Calculations on a 2D slab of Bi1 Sb1 Sn1 Te4 (bilayer, 180° twist, Te on top of Bi) with rVV10 yield a lattice constant a of 4.446 Å, a mean distance to the nearest neighbour of 3.135 Å, a height between the outermost atoms of 25.66 Å and a spacing of the two layers' centres of 14.29 Å. With DFT-PBEsol, we obtain for ordered InAs₀.₅Sb₀.₅ in P4̄m2, tetragonal a lattice constant a of 4.465 Å, a lattice constant c of 6.299 Å, a density of 5.636 g/cm³, a mean distance to the nearest neighbour of 2.703 Å and a mean distance from As to its 4 nearest neighbours of 2.673 Å. With DFT-PBE, we obtain for ZnMnS2 in P3m1 a lattice constant a of 3.913 Å, a lattice constant c of 12.84 Å, a density of 3.598 g/cm³, a mean distance to the nearest neighbour of 2.387 Å and a mean distance from S to its 4 nearest neighbours of 2.400 Å. Calculations on a 2D slab of Bi2 Se2 Te1 (bilayer, parallel stacking, Se over Se) with r2SCAN+D3(BJ) yield a lattice constant a of 4.214 Å, a mean distance to the nearest neighbour of 2.938 Å, a height between the outermost atoms of 18.26 Å and a spacing of the two layers' centres of 10.97 Å. Calculations on a 2D slab of C2 Nb1 Sb1 (double layer, interlayer rotation 180°, Sb–Sb eclipsed across the interface) with PBE+D3(BJ) yield a lattice constant a of 3.394 Å, a mean distance to the nearest neighbour of 2.094 Å, a height between the outermost atoms of 10.55 Å and a spacing of the two layers' centres of 6.892 Å. Calculations on MnP-type PdSi in Pnma, orthorhombic with DFT-PBEsol yield a lattice constant a of 5.545 Å, a lattice constant b of 3.452 Å, a lattice constant c of 6.077 Å, a density of 7.680 g/cm³, a mean distance to the nearest neighbour of 2.430 Å and a mean distance from Pd to its 10 nearest neighbours of 2.650 Å. Experiment gives it a = 5.599, b = 3.381, c = 6.133 Å (diffraction, on the paper's own axes) and a density of 7.69 g/cm³. With r2SCAN+D3(BJ), we obtain for a 2D slab of Bi2 S3 (2L, θ = 0°, S aligned over a deeper S atom) a lattice constant a of 4.009 Å, a mean distance to the nearest neighbour of 2.773 Å, a height between the outermost atoms of 15.98 Å and a spacing of the two layers' centres of 9.376 Å. With rev-vdW-DF2, we obtain for a 2D slab of Mg1 S3 Si1 (bilayer, parallel stacking, S over S) a lattice constant a of 3.445 Å, a mean distance to the nearest neighbour of 2.376 Å, a height between the outermost atoms of 15.59 Å and a spacing of the two layers' centres of 9.558 Å. Calculations on TiMoS4 in P-6m2 with PBE+D3(BJ) yield a lattice constant a of 3.217 Å, a lattice constant c of 11.87 Å, a density of 4.246 g/cm³, a mean distance to the nearest neighbour of 2.408 Å and a mean distance from S to its 3 nearest neighbours of 2.408 Å. With DFT-PBE, we obtain for B1 LiCl a lattice constant a of 5.150 Å, a density of 2.061 g/cm³, a mean distance to the nearest neighbour of 2.575 Å and a mean distance from Cl to its 6 nearest neighbours of 2.575 Å. Measurements on it find a = 5.13 Å (cF8) and a density of 2.068 g/cm³ (rock-salt, 298 K). Calculations on a 2D slab of Se2 Sn1 (double layer, interlayer rotation 180°, Se–Se eclipsed across the interface) with PBE+D3(BJ) yield a lattice constant a of 3.821 Å, a mean distance to the nearest neighbour of 2.727 Å, a height between the outermost atoms of 10.15 Å and a spacing of the two layers' centres of 6.942 Å. With DFT-PBEsol, we obtain for As1 Ba1 Br1 in Cc, monoclinic a lattice constant a of 9.663 Å, a lattice constant b of 4.937 Å, a lattice constant c of 9.638 Å, a density of 4.869 g/cm³, a mean distance to the nearest neighbour of 2.919 Å and a β of the conventional cell of 119.9 °. With rev-vdW-DF2, we obtain for a 2D slab of Bi2 Ge1 Te4 (double layer, interlayer rotation 180°, Te–Te eclipsed across the interface) a lattice constant a of 4.310 Å, a mean distance to the nearest neighbour of 3.031 Å, a height between the outermost atoms of 26.57 Å and a spacing of the two layers' centres of 15.25 Å. Calculations on otavite (CdCO3) in R-3c with DFT-PBEsol yield a lattice constant a of 4.952 Å, a lattice constant c of 16.22 Å, a density of 4.988 g/cm³, a mean distance to the nearest neighbour of 1.493 Å and a mean distance from Cd to its 6 nearest neighbours of 2.296 Å. When it is measured, a = 4.92, c = 16.295 Å (powder XRD) and the density is 4.96 g/cm³ (otavite, calcite type, specific gravity). With DFT-PBEsol, we obtain for Al2 Co1 Ni1 in P4/mmm, tetragonal a lattice constant a of 4.025 Å, a lattice constant c of 2.845 Å, a density of 6.180 g/cm³, a mean distance to the nearest neighbour of 2.465 Å and a mean distance from Ni to its 8 nearest neighbours of 2.465 Å. With DFT (r2SCAN), we obtain for antifluorite Mg₂Ge a lattice constant a of 6.354 Å, a density of 3.139 g/cm³, a mean distance to the nearest neighbour of 2.751 Å and a mean distance from Ge to its 8 nearest neighbours of 2.751 Å. In experiments on it, a = 6.386 Å (CaF2 type) and the density is 3.086 g/cm³.